Q: What does rev-vdW-DF2 give for B3PAs2 in Imm2?
A: The lowest zone-centre optic mode frequency (negative when imaginary) is 181.6 cm^-1.

Task: estimate the GFN1-xTB (tight binding) result for TiMoS5 in Pmn2_1 (P = 3 GPa).
Answer: mean atomic volume 19.8 Å³/atom

Task: estimate the PBE result for NiCuAl2 in P4/mmm ((001) plane strained biaxially by +1.5%) (remark: without LO-TO splitting).
Answer: highest optical phonon frequency at Γ 354 cm^-1

Task: estimate the PBE result for B6Sb5N in P31m.
Answer: hole effective mass (harmonic mean over directions) 0.327 m0

Task: estimate the r2SCAN result for Cd2HgS3 in I-4m2 ((001) plane strained biaxially by -2%).
Answer: strain-induced change in total energy 3.150 meV atom⁻¹ and direction-averaged in-plane stress σ_ip (positive for tension) -0.930 GPa

Q: What does r2SCAN give for Sr3Hf2RuO9 in P4/mmm (using the Sr3Ti2RuO9 cell parameters)?
A: The electronic DOS in a window of about ±0.4 eV centered on the Fermi energy is 0.115 states/eV per atom, the spin polarisation near the Fermi level is -72.76 % and the largest local magnetic moment (spin contribution) is 1.077 μ_B.

As measured, Sn3N4 (Fd-3m) has a band gap of 1.6 eV (powder, soft X-ray absorption and emission spectroscopy).
Task: estimate the PBEsol result for Sn3N4 in I-43d.
Answer: calculated E_g (direct) 0.310 eV

Q: What does PBEsol give for ZnCdSe2 in P3m1?
A: The electron effective mass is 0.07 m0.

Q: What does r2SCAN give for Fe2Ni in P-3m1?
A: The electronic DOS in a window of about ±0.2 eV centered on the Fermi energy is 0.843 states/eV per atom, the mean magnitude of the group velocity on the Fermi surface is 3.517 10⁵ m/s, the spin polarisation near the Fermi level is -68.67 % and the largest local magnetic moment (spin contribution) is 2.781 μ_B.

Q: What does r2SCAN give for a two-dimensional (2D) nanosheet of AgP2BiS6 (remark: doubtful)?
A: The E_vac − E_VBM is 6.47 eV.

Q: What does PBE give for GeBiSb3Se7 in P3m1 (remark: doubtful: it includes the strain energy of another functional's geometry)?
A: The E_form is -0.27 eV atom⁻¹.

Task: estimate the PBE result for GaAlSb2 in R3m.
Answer: θ_D^el 263.0 K

Task: estimate the vdW-DF-cx result for TaW2SnSe3S5 in P3m1 (remark: doubtful: the result may owe much to the strain of another method's geometry).
Answer: electronic DOS in a window of about ±0.4 eV centered on the Fermi energy 0.323 states/eV per atom

Q: What does LDA give for VPtTe4 in P2/m (-2.4% uniaxial strain parallel to [100])?
A: The magnetic moment is 0.25 μB/atom.

Task: estimate the PBEsol result for a sheet of TiVS4 (on the lattice of HfVS4).
Answer: electronic DOS in a window of about ±0.2 eV centered on the Fermi energy 0.520 states/eV per atom, spin polarisation near the Fermi level 82.96 % and largest local magnetic moment (spin contribution) 0.935 μ_B

Q: What does PBE give for Hf4NiAs in P4/mcc?
A: The largest local magnetic moment (spin contribution) is 0.000 μ_B.

Task: estimate the HSE06@PBE result for Li4AsH in I4_1/a (-0.75% uniaxial strain parallel to [001]).
Answer: calculated VBM–CBM gap 1.56 eV

Task: estimate the PBEsol result for Ga6P5As in P-4m2 (+1% uniaxial strain parallel to [100]).
Answer: mean atomic volume 20.6 Å³/atom

Task: estimate the EAM (force field) result for NiAg in P4/mmm.
Answer: mean atomic volume 14.5 Å³/atom

Task: estimate the r2SCAN result for Ge2HfN4 in R3m.
Answer: calculated VBM–CBM gap 1.13 eV

Q: What does SevenNet-0 (machine-learned potential) give for IrAl5Cu in P-6m2?
A: The lowest zone-centre optic mode frequency (negative when imaginary) is 20.25 cm^-1.

Task: estimate the PET-OMat-S (machine-learned potential) result for ordered In0.75Ga0.25P in P-43m.
Answer: mean atomic volume 25.0 Å³/atom

Task: estimate the MACE-MPA-0 (machine-learned potential) result for WCrN in P4/nmm.
Answer: compression modulus 236 GPa

Q: What does PET-OMAD-S+D3(BJ) (machine-learned potential) give for Mo2SSe2Te in P3m1 (at 8 GPa)?
A: The lowest zone-centre optic mode frequency (negative when imaginary) is 50.34 cm^-1.